Computed values

## Al2AsP [R3m], under biaxial strain of -0.8% in the (10-10) plane
DFT (LDA) results
computed minimum direct energy gap: 2.107 eV

## LaO2Rb [R-3m]
SevenNet-l3i5+D3(BJ) (machine-learned potential) results
average volume per atom: 20 Å3/atom
experimental value: volume 19.82 Å³/atom (diffraction)

## Fe2O4Yb [R-3m]
DFT-PBEsol results
remark: doubtful
net magnetization: 1.1 μ_B/atom

## In3S4 [Cmmm]
DFT (LDA) results
Debye temperature from elastic constants: 309.8 K

## Hg4Mg2SSe4Te [Cm]
M06-SX results
electron effective mass m*: 0.10 m₀

## AlCd7 [Fm-3m]
DFT-PBEsol results
average volume per atom: 21 Å3/atom

## PSb2Sc4Se [P4/mmm]
DFT-r2SCAN results
average volume per atom: 23 Å3/atom

## GeIr2Zn [Fm-3m]
DFT (LDA) results
average volume per atom: 13 Å3/atom

## Al6Co5 [Immm]
BEEF-vdW results
N(E) within ~0.4 eV of E_F: 0.479 states/eV per atom

## SiTa2 [I4/mmm]
SOGGA results
Debye temperature from elastic constants: 362.7 K

## Hg7STe6 [I-4m2]
DFT-r2SCAN results
average volume per atom: 34 Å3/atom

## Al2As2In3Sb3 [Cm]
MACE-MPA-0 (machine-learned potential) results
average volume per atom: 31 Å3/atom